{"formula": "1T'-tantalum(IV) telluride", "sg": "No. 12", "case": "(010) surface, 3.6 Å film", "experiment": "bulk TaTe2 (C2/m): band gap 0 eV (metallic, no gap)", "xc": "DFT (PBEsol)", "calculated band gap [eV]": 0.0}
{"formula": "monoclinic AlGa3N4", "sg": "No. 8", "xc": "SevenNet-0 (machine-learned potential)", "volume [Å³/atom]": 11}
{"formula": "hexagonal Y3ScB8", "sg": "No. 191", "xc": "MACE-MPA-0 (machine-learned potential)", "elastic constant C44 [GPa]": 125.5, "highest zone-centre vibration of the computed cell [cm⁻¹]": 697.6, "energy of mixing from ScB2 and YB2 in the P6/mmm structure [meV/atom]": 27.83, "Poisson's ratio (Hill average)": 0.172, "longitudinal speed of sound in a polycrystal [km/s]": 8.587, "transverse speed of sound in a polycrystal [km/s]": 5.407}
{"formula": "orthorhombic chromium sulfur bromide", "sg": "No. 59", "experiment": "a = 3.503, b = 4.763, c = 7.963 Å (single crystal, 294 K, single-crystal X-ray diffraction, on the paper's own axes)", "xc": "r²SCAN+rVV10", "lattice constant a [Å]": 3.528, "lattice constant b [Å]": 4.744, "lattice constant c [Å]": 7.963}